First-principles data

* V₂TiSi₂C₅ (space group R3m): vdW-DF2 density of states within about 0.2 eV of the Fermi energy 0.530 states/eV per atom
* Ga₄Na₉ (space group Cmcm), (001) in-plane biaxial strain of -3%: r2SCAN meta-GGA atomic volume 24.6 Å3/atom
* PtPdGeSi (space group Pmc21): GGA-PBE density of states within about 0.2 eV of the Fermi energy 0.283 states/eV per atom
* Ga₄TeSeS₂ (space group P3m1), (0001) in-plane biaxial strain of -2%: PET-MAD-S 1.6+D3(BJ) (machine-learned potential) atomic volume 23.5 Å3/atom
* ordered AlP₀.₂₅As₀.₇₅ (space group Pmm2): r2SCAN meta-GGA incompressibility 80 GPa
* Sb₂STe₂, two-dimensional structure, isotropic in-plane strain of +1.2%: GGA-PBE mh* (harmonic average over directions) 1.122 m_e, strain energy per atom 1.128 meV per atom, average in-plane stress (tensile positive) 0.497 N/m
* Mg₃Ag (space group P6₃/mmc): GGA-PBEsol ΔHf -0.12 eV/atom
* AlGaAsSb (space group R3m): DFT-LDA unit cell dimension a 4.149 Å, unit-cell parameter c 20.33 Å, mass per unit volume 4.823 g/cm3, mean nearest-neighbor separation 2.494 Å
* Ag (space group Fm3̄m): GGA-PBEsol incompressibility 119 GPa; vs experimental value: bulk modulus = 103.6 GPa (single crystal, from (C11+2C12)/3, ultrasonic)
* rock salt HfC, (001)-plane biaxial strain: +2%, cell clamped out of plane: PET-OMAD-S (machine-learned potential) minimum optical phonon frequency ω_min at the Γ point (imaginary modes negative) 333.3 cm-1
* Sn₆Mn₆Sc (space group P6/mmm): PET-OMat-S (machine-learned potential) atomic volume 17.5 Å3/atom
* ordered W₀.₃₇₅Mo₀.₆₂₅N (space group C2/m), uniaxial strain ∥ [001]: +1%: r2SCAN meta-GGA density of states within about 0.4 eV of the Fermi energy 0.421 states/eV per atom, strain energy per atom 1.406 meV per atom, uniaxial stress σ (positive in tension) 4.379 GPa
* SnO2 (space group P6222): MS2 atomic volume 22.7 Å3/atom; vs experimental value: SnO2 (P42/mnm): volume = 11.91 Å³/atom (diffraction)
* MgZn2O3 (space group Imm2), +1.6% biaxial strain in the (001) plane: rigid-ion Morse (force field) strain energy per atom 1.244 meV per atom, average in-plane stress (σxx + σyy)/2 (tensile > 0) 1.001 GPa
* rock salt VC (space group Fm3̄m), (001) in-plane biaxial strain of +2%: GFN1-xTB (tight binding) (remark: without LO-TO splitting) highest-frequency Γ mode without LO–TO splitting 466 cm-1
* SnMnAg₂O₄ (space group Pc): PBE+U ΔHf -1.28 eV/atom